Simulation summary

HSE06 hybrid DFT gives Ba2RuZnO6 (Fm-3m) (+2% uniaxial strain along [111]) (remark: not the ground state) a volume of 13.2 Å³/atom.
r2SCAN meta-GGA predicts that ordered MgGe0.5Si0.5N2 (I-4) has a volume of 11.1 Å³/atom.
DFT (PBEsol) gives CuYP2 (I-4m2) a volume of 17.1 Å³/atom. Experiment gives CuYP2 (Cmme) a volume of 17.13 Å³/atom (diffraction).
r2SCAN meta-GGA gives Cs3Au2I (Immm) (-3% uniaxial strain along [001]) a volume of 51.6 Å³/atom.
HSE06 hybrid DFT gives V2GaCrO8 (C2/m) a volume of 11.5 Å³/atom.
DFT (PBEsol) predicts that BaCoO2 (Cmcm) has a volume of 15.6 Å³/atom. As measured, BaCoO2 (P3121) has a volume of 16.62 Å³/atom (diffraction).
r2SCAN meta-GGA gives Ru2Re (P6_3/mmc) a volume of 13.9 Å³/atom.
MACE-MPA-0 (machine-learned potential) gives Sr2GeO4 (I4/mmm) a volume of 13.4 Å³/atom.